Computed values

| Compound | Space group | Case | Theory | Remark | Result | measured |
|---|---|---|---|---|---|---|
| sinoite (Si2N2O) | - | - | PBE | - | lattice constant a 8.963 Å; lattice constant b 5.549 Å; lattice constant c 4.897 Å; density 2.732 g/cm³; mean distance to the nearest neighbour 1.677 Å | a = 8.871, b = 5.491, c = 4.85 Å (diffraction, on the paper's own axes), density 2.8 g/cm³ (theoretical (fully dense) density) |
| orthorhombic CuInSSe | Pmm2 | -2.25% uniaxial strain along [100], other dimensions held | MACE-MPA-0 (machine-learned potential) | without LO-TO splitting | highest zone-center phonon frequency 274 cm⁻¹ | - |
| cubic Ba3SnS4 | Pm-3m | - | PBEsol | - | computed band gap 0.93 eV | - |
| trigonal TaSnS2Se2 | P3m1 | -2.4% biaxial strain in the (0001) plane, other dimensions held | PBE+D3(BJ) | - | density of states within about 0.2 eV of the Fermi level 0.296 states/eV per atom; mean in-plane stress, positive in tension -4.466 GPa | - |
| PtMoS4 | - | atomically thin sheet | PBE | - | mean distance to the nearest neighbour 2.412 Å; height between the outermost atoms 3.237 Å; lattice constant a 3.249 Å; lattice constant b 5.812 Å; mean distance from the Pt site to its 6 nearest neighbours 2.501 Å | - |
| orthorhombic Y3In5N8 | Cmm2 | -1.2% biaxial strain in the (001) plane | HSE06@PBE | - | computed band gap 2.22 eV | - |
| monoclinic W2SSe3 | P21/m | - | r²SCAN+rVV10 | - | energy relative to the Pmn21 order -0.177 meV/atom | - |
| willemite-II Si3N4 | - | +1.12% shear strain between [001] and [110] | GFN1-xTB (tight binding) | doubtful | mean electron effective mass 0.77 electron masses | Si3N4 (amorphous): electron mass 0.5 m_e (film, approximate value) |
| Cd2ZnS3 | C2 | +2% biaxial strain in the (001) plane, other dimensions held | PBE | - | mean electron effective mass 0.13 electron masses | - |
| orthorhombic Ga5P4As | Imm2 | - | PET-OMat-S+D3(BJ) (machine-learned potential) | - | formation energy -0.38 eV per atom | - |
| triclinic Ag2Ga2SeS3 | P1 | -1.2% biaxial strain in the (001) plane | PBEsol | - | longest distance from Ga to its first shell of neighbours 2.539 Å; strain normal to the (001) plane 1.121 % | - |
| FeCo3Ni | R3m | - | MEAM (force field) | - | lowest optical phonon at the zone centre (negative if imaginary) 84.25 cm⁻¹ | - |
| rhombohedral Si7C6Ge | R3m | - | rev-vdW-DF2 | - | computed band gap 0.00 eV | - |
| orthorhombic Sn5Ge | F222 | -2% biaxial strain in the (001) plane | PET-OMAD-S (machine-learned potential) | - | energy relative to the unstrained cell 5.411 meV/atom; mean in-plane stress, positive in tension -1.715 GPa | - |
| rhombohedral InSbNi2O6 | R3 | - | PBE+U | - | net magnetic moment 0.00 μB per atom | - |
| rhombohedral BiFe2AlO6 | R3 | +3.6% shear strain between [1-100] and [0001] | mBJ | - | computed band gap 1.80 eV | - |
| Sc6NiTe2 | P-62m | -2.4% uniaxial strain along [11-20] | PBEsol | - | mean transverse strain 0.908 % | - |
| CsFePO4 | Pna21 | - | PBE+U | - | formation energy -2.45 eV per atom | - |
| GaN | - | - | GFN1-xTB (tight binding) | - | volume 13.0 Å³ per atom | volume 11.52 Å³/atom (diffraction) |
| cubic perovskite CsCaF3 | - | - | PBEsol | without LO-TO splitting | highest zone-center phonon frequency 368 cm⁻¹ | - |
| rhombohedral Sc2GaAlO6 | R3 | - | PBE | doubtful | mean electron effective mass 2.13 electron masses | - |
| tetragonal Ca3Cu2O4Cl2 | I4/mmm | -1.2% uniaxial strain along [001] | PBEsol | - | volume 13.9 Å³ per atom | - |
| monoclinic GeSiO4 | P21/c | +1% uniaxial strain along [100], other dimensions held | PBE | - | mean distance to the nearest neighbour 1.798 Å; shortest distance from O to its first shell of neighbours 1.775 Å; longest distance from O to its first shell of neighbours 1.923 Å | - |
| Cd3ZnSe2Te2 | P3m1 | - | PBE | - | lattice constant a 4.447 Å; lattice constant c 14.64 Å; density 5.403 g/cm³; mean distance to the nearest neighbour 2.677 Å; shortest distance from Zn to its first shell of neighbours 2.481 Å; longest distance from Zn to its first shell of neighbours 2.652 Å | - |